Computed values

[r²SCAN+rVV10 shifted to the HSE06 gap] Rb2CuIrCl6 (space group P-3m1, trigonal): static refractive index n(0) = 1.89, ε∞ = 3.56, index of refraction at 589 nm = 1.96, long-wavelength birefringence = 0.106, 589 nm birefringence = 0.176, direct absorption edge (α = 1 μm⁻¹) = 2.72 eV
[r²SCAN+U] Fe4OF7 (space group Cm): site-resolved magnetic moment (O) = -0.17 μ_B
[r²SCAN] Ni4Ir2Pt3 (space group C2/m): Ni 3d orbital occupancy per atom = 8.7, centroid of the occupied Ni 3d PDOS (EF = 0) = -2.20 eV, Ir 5d orbital occupancy per atom = 7.9, centroid of the occupied Ir 5d PDOS (EF = 0) = -3.59 eV, Pt 5d orbital occupancy per atom = 9.0, centroid of the occupied Pt 5d PDOS (EF = 0) = -3.81 eV
[r²SCAN+rVV10] Ba3AsI2 (space group C2/m): Ba 5p orbital occupancy per atom = 6.0, centroid of the occupied Ba 5p PDOS (EF = 0) = -14.85 eV, As 4s orbital occupancy per atom = 1.8, centroid of the occupied As 4s PDOS (EF = 0) = -10.16 eV, As 4p orbital occupancy per atom = 5.0, centroid of the occupied As 4p PDOS (EF = 0) = -2.25 eV
[r²SCAN] ZrRuZn2 (space group Pmmn): wavelength at the reflectance minimum = 480 nm, reflectance at the dip = 52 %
[r²SCAN] VCoB (space group Pmma, orthorhombic): average QTAIM charge of V = 1.23 e, average QTAIM charge of Co = -0.28 e, average QTAIM charge of B = -0.95 e
[HSE06] BaYAgO3 (space group P2_1/m, monoclinic): calculated band gap = 3.48 eV
[r²SCAN+U+rVV10] CsPbVI6 (space group P1): Weiss constant θ = 3.5 K
[r²SCAN] BiMgPtO6 (space group P4_2nm, tetragonal): N_6s(EF) of Bi in states/(eV·Bi atom) = 0.003, N_6p(EF) of Bi in states/(eV·Bi atom) = 0.019, N_5d(EF) of Pt in states/(eV·Pt atom) = 0.59, N_2p(EF) of O in states/(eV·O atom) = 0.18
[HSE06] Fr2KScBr6 (space group Fm-3m, cubic): calculated min. direct gap = 4.71 eV, bandgap calculated with spin–orbit coupling (SOC) = 4.59 eV, calculated smallest same-k valence-to-conduction gap with SOC = 4.62 eV
[HSE06] YAgGe2S6 (space group C2/c, monoclinic): calculated min. direct gap = 2.60 eV, bandgap calculated with spin–orbit coupling (SOC) = 2.50 eV
[r²SCAN shifted to the HSE06 gap with spin–orbit coupling] CaBi2S2F4 (space group I4/mmm, tetragonal): refractive index for 589 nm light polarised normal to the c axis = 4.48, refractive index at 589 nm for light polarized along c = 2.68
[r²SCAN] La2MgPd3Sb4 (space group P-4m2, tetragonal): plasma energy ħω_p = 3.10 eV, rms Fermi velocity ⟨v_F²⟩^(1/2) = 5.46 ×10⁵ m/s, interconnect figure of merit ρλ = 33.0 ×10⁻¹⁶ Ω m², minimum plasma frequency = 1.01 eV, largest principal value of ωp = 3.73 eV, best-axis ρλ = 23.1 ×10⁻¹⁶ Ω m²
[r²SCAN] MnRh2Ir (space group P4/mmm): average QTAIM charge of Mn = 0.96 e, average QTAIM charge of Rh = -0.22 e, average QTAIM charge of Ir = -0.53 e
[r²SCAN+rVV10] AgGe2TeSe2 (space group Cmc2_1, orthorhombic): calculated band gap = 0.00 eV
[r²SCAN] La3Sc7Pt4 (space group C2/m): N_5d(EF) of La in states/(eV·La atom) = 1.36, N_4f(EF) of La in states/(eV·La atom) = 0.11, N_3d(EF) of Sc in states/(eV·Sc atom) = 1.05, N_5d(EF) of Pt in states/(eV·Pt atom) = 0.11
[r²SCAN+rVV10] CoThBr (space group P-3m1, trigonal): mean atomic volume = 24.8 Å3/atom
[r²SCAN+U] ZnNiVO4 (space group C2221): C11 = 242 GPa, C12 = 157 GPa, C13 = 158 GPa, C22 = 253 GPa, C23 = 147 GPa, C33 = 247 GPa
[r²SCAN+rVV10 shifted to the HSE06 gap] Ba2MgAsP (space group Cmc2_1, orthorhombic): calculated energy difference ΔE (absorption onset minus band gap) = 0.23 eV, direct absorption edge (α = 10 μm⁻¹) = 2.33 eV, absorption coefficient at 589 nm from direct transitions = 4.6 per μm, photovoltaic efficiency limit of a 0.5 μm film from direct optical transitions = 23.2 %
[r²SCAN+rVV10] La3Mg2Bi6 (space group C2/m, monoclinic): La 5d orbital occupancy per atom = 2.0, La 4f orbital occupancy per atom = 0.2, centroid of the occupied La 4f PDOS (EF = 0) = -1.54 eV, Bi 6s orbital occupancy per atom = 1.7, centroid of the occupied Bi 6s PDOS (EF = 0) = -10.90 eV, Bi 6p orbital occupancy per atom = 3.7
[r²SCAN] LiYSc4S8 (space group R3m): mean atomic volume = 22.5 Å3/atom
[r²SCAN] MnNi6Al (space group P4/mmm, tetragonal): B0 = 193 GPa
[r²SCAN] Mg2TiO4 (space group P4122): ∂Eg/∂p = 6.4 meV/GPa, calculated hydrostatic deformation potential of the gap (dE_g/dlnV) = -1.03 eV, calculated change in the smallest direct energy gap per unit volumetric strain = -1.03 eV, bulk modulus B = 160 GPa [experiment: Mg2TiO4 (cubic inverse spinel, Fd-3m): bulk modulus = 148 GPa (powder, 300 K, high-pressure XRD)]
[r²SCAN] La3NiAg (space group C2/m): average QTAIM charge of La = 0.92 e, average QTAIM charge of Ni = -1.40 e, average QTAIM charge of Ag = -1.36 e